Calculated properties

When indium(II) telluride-II is calculated with HISS, the theoretical band gap is 0.00 eV. In the lab, InTe (tetragonal TlSe-type, I4/mcm) shows a band gap of 0.4 eV (77 K, scanning tunnelling spectroscopy).
When KGdTe2 [R-3m] is calculated with r2SCAN0, the theoretical band gap is 2.52 eV.
When trigonal silver dicyanamide (AgC2N3) (+2% uniaxial strain along [1-100]) is calculated with PBEsol+D3(BJ), the theoretical band gap is 3.21 eV.
We ran hybrid DFT (HSE06) on Pb2Sn2MgTe5 [R3m] and found that its theoretical band gap is 0.64 eV.
We ran hybrid DFT (HSE06) on AuPd2Sn [P4/mmm] (on the lattice of AuAg2Sn) and found that its theoretical band gap is 0.00 eV.
We ran HSE12s on Li2BeSnSe4 [I-4] and found that its theoretical band gap is 2.89 eV.
When Ti2P [P-62m] is calculated with revTPSS, the theoretical band gap is 0.00 eV.
We ran hybrid DFT (HSE06) on RbVOCl4 [C2] and found that its theoretical band gap is 2.63 eV.
We ran r2SCAN-L on H6S2IBr [R3m] and found that its theoretical band gap is 4.34 eV.
We ran PBEsol+DMFT on ZrRhSi [Pnma] and found that its theoretical band gap is 0.00 eV. In the lab, it shows a band gap of 0 eV (Co2P type, a metal, no gap).
We ran hybrid DFT (HSE06) on DyRuSi3 [I4mm] and found that its theoretical band gap is 0.00 eV.
We ran PBE0 on B4P2AsSb [P-4m2] (-3% uniaxial strain along [001]) and found that its theoretical band gap is 1.93 eV.